orthorhombic AlGaAs2 (Pmc2_1) by RPBE+D3 => calculated band gap 1.2 eV
orthorhombic W2Co2CuAl3 (Pmmm), biaxially strained by +1.5% in the (100) plane by PBE => calculated band gap 0.0 eV
beta-quartz SiO2, biaxially strained by +3% in the (11-20) plane by HSE06 => calculated band gap 7.3 eV; vs experiment: unstrained SiO2 (amorphous, fused silica): band gap = 9.0 eV (298 K)
BiI3, sheet by LDA => calculated band gap 2.5 eV
trigonal Ga5Al3P3As5 (P3m1) by PBE+D3(BJ) => calculated band gap 1.0 eV
trigonal V2W2Se7Te (P3m1), in the Ta2W2Se7Te lattice by PBE+D3(BJ) => calculated band gap 0.0 eV
MnCoNi2 (Pmmm), -3.6% uniaxial strain along [100], other dimensions held by PBEsol => calculated band gap 0.0 eV
monoclinic Ta2NbMoC4 (C2/m), biaxially strained by -1.5% in the (100) plane by TPSS => calculated band gap 0.0 eV
Hf2ZrSiO8 (Cmmm) by HSEsol => calculated band gap 4.2 eV
wurtzite BN by HSE06@PBE => calculated band gap 6.6 eV; vs experiment: BN (hexagonal, P63/mmc): band gap = 5.9 eV (direct)
α-Si3N4, biaxially strained by -2.4% in the (0001) plane, cell otherwise fixed by PBE+D3(BJ) => calculated band gap 5.0 eV; vs experiment: unstrained Si3N4 (P31c): optical gap = 5.6 eV (powder, diffuse reflectance edge)
rhombohedral Pb4S3Se (R-3m), uniaxial strain ε = -0.8% along [0001] by PBE0 => calculated band gap 1.4 eV